Simulation summary

[GGA-PBE] HfZr in C2/m, No. 12: calculated band gap = 0.00 eV
[GGA-PBE] ScInN₂ in P3m1, No. 156, (112̄0) facet, film 3.5 angstroms in thickness: calculated band gap = 1.58 eV
[GGA-PBEsol] hafnium titanate (HfTiO₄) in P2₁, No. 4: calculated band gap = 2.49 eV [experiment: HfTiO4 (orthorhombic, Pbcn): optical gap 3.42 eV (film, annealed, indirect allowed transition, XPS Hf:Ti 0.38:0.62, optical absorption)]
[GGA-PBE] AgCuSn in I4/mmm, No. 139, (001) facet, film 12.8 angstroms in thickness: calculated band gap = 0.00 eV
[WC] SnBiSbTe4 in R3m, sheet, 2 layers: calculated band gap = 0.46 eV
[GGA-PBEsol] CaFe2PAs in I4mm, (100) surface, 5.8 Å film (remark: doubtful): calculated band gap = 0.00 eV
[GGA-PBE] SiGe in P6̄m2, No. 187, (112̄0) facet, 9.8-Å-thick slab passivated with hydrogen: calculated band gap = 1.25 eV [experiment: Si0.5Ge0.5 (alloy, amorphous): optical gap 1.43 eV (film, hydrogenated a-Si,Ge:H, about 50 at.% Ge, magnetron sputtered, Tauc plot)]
[GGA-PBEsol] MgHgO₂ in P3m1, No. 156: calculated band gap = 0.00 eV
[DFT-LDA] Hg₂SSe in P3m1, No. 156, (112̄0) facet, film 8.5 angstroms in thickness: calculated band gap = 0.79 eV
[r²SCAN] PtPdGeSi in P2₁/m, No. 11, (001) facet, film 6.1 angstroms in thickness: calculated band gap = 0.00 eV
[HSE06@PBE] Ga₂PAs in P3m1, No. 156: calculated band gap = 1.62 eV [experiment: Ga2PAs (alloy, F-43m): band gap 2.0 eV (300 K)]
[r²SCAN] rock-salt titanium carbide, (001) facet, film 17.2 angstroms in thickness: calculated band gap = 0.00 eV
[HSE06@PBE] ilmenite-type LiNbO3 in R-3, (0001) surface, 18.9 Å film: calculated band gap = 5.91 eV [experiment: bulk LiNbO3 (R3c): optical gap 3.8 eV (optical absorption)]
[HSE06@PBE] MoSTe in P6₃mc, No. 186, 2D sheet, 1 layer thick: calculated band gap = 1.69 eV
[r²SCAN] TaNbN2 in Cmc21, (110) surface, 12.3 Å film: calculated band gap = 0.00 eV
[HSE06@PBE] CdHgS₂ in Pmn2₁, No. 31: calculated band gap = 1.22 eV
[DFT-LDA] NbWO₄ in Cmmm, No. 65, (100) facet, film 10.5 angstroms in thickness: calculated band gap = 0.00 eV
[HSE06@PBE] Ga2AlP3 in P3m1, (11-20) surface, 5.8 Å film: calculated band gap = 1.21 eV
[revPBE] chalcopyrite silver gallium sulfide: calculated band gap = 1.15 eV [experiment: band gap 2.7 eV (chalcopyrite, 298 K)]
[GGA-PBE] Ga₆TeSe₂S₃, 2D sheet: calculated band gap = 1.82 eV
[PBEsol+D3(BJ)] beta-indium monoselenide in P6₃/mmc, No. 194: calculated band gap = 0.27 eV [experiment: band gap 1.28 eV]
[DFT-LDA] γ-TiCu, (100) facet, film 4.7 angstroms in thickness: calculated band gap = 0.00 eV
[GGA-PBEsol] Cs₄BrCl₃ in Im3̄m, No. 229: calculated band gap = 4.95 eV
[DFT-LDA] ScCu2InO4 in C2/m, (010) surface, 4.8 Å film: calculated band gap = 0.74 eV
[revTPSS] 3R-molybdenum diselenide in R3m, No. 160, 2D sheet, N = 5 layers: calculated band gap = 0.73 eV [experiment: MoSe2 (3-layer polytype, R3m): optical gap 1.51 eV (nanostructure, 2 layers, photoluminescence)]
[HSEsol] zinc-blende AlAs in F-43m, (110) surface, 10.0 Å film: calculated band gap = 1.43 eV [experiment: bulk AlAs (zinc blende, F-43m): band gap 2.1 eV (photoresponse of surface barrier contact)]
[HSE06+D3(BJ)] MgCdZn6O8 in Pm: calculated band gap = 2.33 eV
[HSE] 3R-copper indium oxide, (112̄0) facet, film 8.4 angstroms in thickness: calculated band gap = 1.34 eV
[DFT-LDA] BaPbTi₂O₆ in I4mm, No. 107: calculated band gap = 1.79 eV
[GLLB-SC] β-silicon nitride, (0001) facet, film 4.4 angstroms in thickness: calculated band gap = 3.35 eV [experiment: bulk Si3N4 (amorphous): band gap 5.0 eV (approximate value)]
[r2SCAN+D4] hexagonal cadmium telluride in P6₃mc, No. 186, (112̄0) facet, film 9.2 angstroms in thickness: calculated band gap = 2.17 eV [experiment: CdTe (P63mc): band gap 1.47 eV (film, UV-Vis absorption)]
[HSE06@PBE] MgHgZnS₃ in P3m1, No. 156, (112̄0) facet, film 6.0 angstroms in thickness: calculated band gap = 2.99 eV